First-principles data

- LiBi in P4/mmm: DFT (r2SCAN) unit-cell parameter a 3.343 angstrom [experiment: a = 4.75 Å (L1_0, face-centred tetragonal cell)]
- rock salt CdO: DFT-PBEsol unit-cell parameter a 4.707 angstrom [experiment: a = 4.69 Å]
- Hf3 S9 Se1 Zr2 in Cm, monoclinic: rVV10 unit-cell parameter a 31.98 angstrom, lattice parameter b 3.695 angstrom, c lattice constant 5.893 angstrom
- ZrSeTe in P3m1: PBE+D3(BJ) unit-cell parameter a 3.801 angstrom, c lattice constant 6.345 angstrom, theoretical density 6.229 g/cm³, mean nearest-neighbour distance 2.750 angstrom, mean interlayer d-spacing 6.345 angstrom
- ordered Ga0.5Al0.5N in Pmc2_1, orthorhombic, Sn_Ga, 1-in-8 replacement: DFT-PBEsol unit-cell parameter a 3.172 angstrom, lattice parameter b 5.487 angstrom, c lattice constant 5.161 angstrom, average bond length at the dopant site (4 nearest neighbors) 2.136 angstrom, relative variation of the volume per atom 2.922 %
- strontium hafnium ruthenium oxide (Sr2HfRuO6) in I4/m, tetragonal, N_O (6-fold site), dopant: N, 16.7%: DFT-PBEsol unit-cell parameter a 5.625 angstrom, c lattice constant 8.056 angstrom, average bond length at the dopant site (2 nearest neighbors) 1.981 angstrom, relative variation of the volume per atom 0.569 %
- marcasite FeS2: DFT (LDA) unit-cell parameter a 4.348 angstrom, lattice parameter b 5.309 angstrom, c lattice constant 3.327 angstrom [experiment: a = 4.445, b = 5.425, c = 3.386 Å (diffraction, on the paper's own axes)]
- aluminum antimonide (AlSb): DFT-PBEsol unit-cell parameter a 6.168 angstrom, theoretical density 4.210 g/cm³, mean nearest-neighbour distance 2.671 angstrom, Sb–neighbour distance averaged over the 4 closest atoms 2.671 angstrom [experiment: a = 6.135 Å (zinc blende), density = 4.26 g/cm³ (300 K)]
- InGa4As5 in R3m: DFT-PBEsol unit-cell parameter a 4.061 angstrom, c lattice constant 49.86 angstrom, theoretical density 5.373 g/cm³, mean nearest-neighbour distance 2.464 angstrom, minimum nearest-neighbour distance 2.439 angstrom
- rutile VO2 in P42/mnm, Hf substituting for V, 1 in 8: DFT-PBE unit-cell parameter a 4.615 angstrom, c lattice constant 2.901 angstrom, average bond length at the dopant site (6 nearest neighbors) 2.074 angstrom, relative variation of the volume per atom 3.620 %
- thortveitite-type Cd2As2O7 in C2/m: DFT-PBEsol unit-cell parameter a 7.005 angstrom, lattice parameter b 9.091 angstrom, c lattice constant 4.912 angstrom, theoretical density 5.274 g/cm³, mean nearest-neighbour distance 1.807 angstrom, β (conventional cell) 101.6 deg [experiment: a = 6.945, b = 9.037, c = 4.853 Å (X-ray diffraction, on the paper's own axes)]
- Fe-Co-Ni compound Fe2Co3Ni3 in Pmmm, orthorhombic, Cu_Ni (site 3 of 3), 1-in-12 replacement: DFT-PBEsol unit-cell parameter a 3.472 angstrom, lattice parameter b 3.474 angstrom, c lattice constant 7.041 angstrom, average bond length at the dopant site (12 nearest neighbors) 2.483 angstrom, relative variation of the volume per atom 0.261 %